First-principles data

FrLuS2 (11-20) surface (R-3m), 9.9 Å film; DFT-HSE06; calculated direct gap Eg,dir 2.847 eV
Ga2SeTe2 (010) surface (Cc), 10.5 Å film; DFT-HSE06; calculated direct gap Eg,dir 1.456 eV; vs experiment: bulk Ga2SeTe2 (defect zincblende, vacancies without long-range order, F-43m): band gap = 1.27 eV (optical transmission and reflectance)
Rb3OI (P6_3/mmc); DFT (LDA); calculated direct gap Eg,dir 0.789 eV
Ga2AlNAs2 (Cm); HISS (remark: doubtful); calculated direct gap Eg,dir 0.735 eV
Rb4GaI5 (110) surface (I4), 15.9 Å film; DFT-r2SCAN; calculated direct gap Eg,dir 3.540 eV
RhTeCl (C2/m), nanosheet, 2 layers; optB88-vdW; calculated direct gap Eg,dir 0.927 eV; vs experiment: bulk RhTeCl (C2/m): band gap = 0.7 eV (295 K, transmission EELS excitation onset)
KNaPH (P3m1), (11-20) surface, 14.9 Å film; DFT-HSE06; calculated direct gap Eg,dir 1.713 eV
CaAg2S2 (P-3m1), (10-11) surface, 9.5 Å film; N12-SX; calculated direct gap Eg,dir 2.096 eV
Na2ZrSe3 (C2/m); mBEEF; calculated direct gap Eg,dir 2.006 eV
SrAgBi (11-20) surface (R-3m), 10.0 Å film; DFT-HSE06 (remark: doubtful); calculated direct gap Eg,dir 0.291 eV
Re2STe3 (P-1); rVV10; calculated direct gap Eg,dir 0.673 eV
SrBiO2Br (010) surface (P2_1/m), 8.5 Å film; DFT-HSE06; calculated direct gap Eg,dir 4.282 eV